LiSr2AuO4 (P4/mmm) | vdW-DF2 (remark: without LO-TO splitting) | top zone-centre optical mode: 550 cm⁻¹
Rh3NiGa2 (P-3m1) | GGA-PBEsol | near-Fermi-level density of states (DOS, window half-width ≈ 0.2 eV): 0.951 states/eV per atom | electron spin polarization in an energy window around E$_{F}$: -20.02 % | largest atomic spin magnetic moment: 0.418 Bohr magnetons
C$_{6}$H$_{8}$B$_{2}$O$_{4}$ (P-1, No. 2) | r2SCAN+D3(BJ) | calculated E$_{gap}$: 3.40 eV
BaCl$_{2}$HgO$_{2}$Pb (Cm, No. 8) | TPSS | average electron effective mass: 0.85 m_e
Bi$_{2}$Hf$_{6}$Hg (P-62m, No. 189) | HSE06 | near-Fermi-level density of states (DOS, window half-width ≈ 0.2 eV): 0.423 states/eV per atom
PtAg4In (P-6m2) | MACE-MPA-0 (machine-learned potential) | Hill shear modulus: 16.98 GPa | VRH-averaged elastic modulus E: 47.97 GPa | C$_{11}$: 137.6 GPa | C$_{12}$: 98.47 GPa | C$_{13}$: 46.54 GPa | C$_{33}$: 165.9 GPa
As$_{2}$W (C2/m, No. 12), under biaxial strain of +2.4% in the (100) plane | vdW-DF | near-Fermi-level density of states (DOS, window half-width ≈ 0.2 eV): 0.383 states/eV per atom
CoPt$_{3}$Si$_{4}$Y$_{2}$ (P-4m2, No. 115) | GGA-PBEsol | C$_{13}$: 147.1 GPa | C$_{33}$: 242.7 GPa | C$_{44}$: 76.04 GPa | largest atomic spin magnetic moment: 0.630 Bohr magnetons | Poisson's ratio (Voigt–Reuss–Hill average): 0.339 | aggregate compressional wave velocity V$_{P}$: 5.073 km/s
ordered Ge$_{0.9}$Sn$_{0.1}$ (I-4, No. 82) | GFN1-xTB (tight binding) | atomic volume: 24.9 Å3/atom
Kr (R-3m, No. 166) | rVV10 | bulk modulus K: 5 GPa; vs observed: Kr (solid, Fm-3m): bulk modulus = 3.45 GPa (0 K)
NbO$_{4}$Sc (Cmmm, No. 65), +1.6% uniaxial deformation along [100] | LDA | atomic volume: 11.6 Å3/atom
Ga$_{2}$ReTi$_{2}$ (P4/mbm, No. 127) | GGA-PBEsol | near-Fermi-level density of states (DOS, window half-width ≈ 0.2 eV): 0.392 states/eV per atom
AlGa$_{6}$PSb$_{6}$ (Imm2, No. 44), under biaxial strain of -3% in the (001) plane | B3LYP+SOC | calculated E$_{gap}$: 1.08 eV
CTe$_{2}$ (Pnma, No. 62) | DD-RSH-CAM | calculated direct band gap: 1.923 eV
FFe$_{3}$O$_{8}$Pb$_{4}$ (P4/mmm, No. 123), under an applied pressure of 3 GPa | HSE06 | largest atomic spin magnetic moment: 4.274 Bohr magnetons
C$_{18}$H$_{4}$Cl$_{4}$As$_{4}$S$_{4}$ (P-1, No. 2) | DD-RSH-CAM (remark: doubtful: the cells may differ in a second way, such as a distortion that only some of them made, so their differences needn't come from the stated change) | calculated E$_{gap}$: 2.39 eV
BaGe2 (P6/mmm) | rev-vdW-DF2 | atomic volume: 29.0 Å3/atom; vs observed: BaGe2 (I41/amd): volume = 27.76 Å³/atom (diffraction)
AgPdTi$_{2}$ (Fm-3m, No. 225) | GGA-PBEsol | atomic volume: 16.0 Å3/atom
ordered V$_{3}$Ge$_{0.5}$Sn$_{0.5}$ (Pm-3, No. 200), under an applied pressure of 6 GPa | GGA-PBEsol | optical reflectance for 589 nm light: 55.89 % | index of refraction at 589 nm: 3.129 | extinction coefficient at 589 nm: 3.365 | index of refraction at 193 nm: 1.752 | extinction coefficient at 193 nm: 2.033
Lu$_{2}$SeSi (R-3m, No. 166), lattice parameters set to Sc$_{2}$SiSe values | r²SCAN | near-Fermi-level density of states (DOS, window half-width ≈ 0.2 eV): 0.209 states/eV per atom | avg. Fermi velocity v$_{F}$: 5.776 10⁵ m/s
L12 Cu3Ag (Pm-3m) | GGA-PBEsol | Poisson's ratio (Voigt–Reuss–Hill average): 0.349 | aggregate compressional wave velocity V$_{P}$: 4.725 km/s | transverse acoustic velocity v$_{T}$ in polycrystalline form: 2.273 km/s | Debye temperature (elastic): 325.1 K
ordered CsMgZn$_{3}$As$_{1.5}$P$_{1.5}$ (Fmm2, No. 42), Fmm2 ordered phase, 57% dissimilar pairs | PET-OMat-S (machine-learned potential) | atomic volume: 24.0 Å3/atom
LaNiRhSn2 (P4/nmm) | vdW-DF (remark: doubtful: it includes the strain energy of another functional's geometry) | ΔH$_{f}$: -0.52 eV atom⁻¹
Sn4PbSi3 (Amm2) | MACE-MPA-0 (machine-learned potential) (remark: without LO-TO splitting) | top zone-centre optical mode: 316 cm⁻¹
Y3Ir2AgIn3 (P-62m), at 4 GPa | GGA-PBEsol | atomic volume: 20.3 Å3/atom
Al$_{3}$B$_{2}$N$_{6}$Y (P3m1, No. 156), under an applied pressure of 10 GPa | r²SCAN | atomic volume: 9.5 Å3/atom
CoPt$_{4}$Zn (P4/mmm, No. 123) | HSE06 | magnetic moment per atom: 0.43 μB per atom
ordered Hf$_{0.5}$Zr$_{0.5}$Se$_{0.5}$Te$_{2.5}$ (Pm, No. 6) | rev-vdW-DF2 | near-Fermi-level density of states (DOS, window half-width ≈ 0.2 eV): 0.296 states/eV per atom
Co$_{3}$Fe$_{4}$Pt (C2/m, No. 12) | SevenNet-0 (machine-learned potential) | Hill shear modulus: 52.93 GPa | VRH-averaged elastic modulus E: 146.2 GPa | Poisson's ratio (Voigt–Reuss–Hill average): 0.381 | aggregate compressional wave velocity V$_{P}$: 5.139 km/s | transverse acoustic velocity v$_{T}$ in polycrystalline form: 2.256 km/s | Debye temperature (elastic): 332.3 K
AsAuZn (P-42m, No. 111) | HSE06 | calculated E$_{gap}$: 0.00 eV
FeO$_{6}$RuSr (P-31m, No. 162) | r²SCAN (remark: not the ground state) | volumetric mass density: 4.818 g/cm3 | average nearest-neighbor distance ⟨d$_{NN}$⟩: 1.953 angstrom | lattice parameter a: 5.068 angstrom | cell parameter along the c axis: 10.55 angstrom
C$_{6}$H$_{9}$N$_{3}$O$_{2}$ (P2$_{1}$, No. 4) | AK13 | m$_{h}$* (harmonic average over directions): 5.004 m_e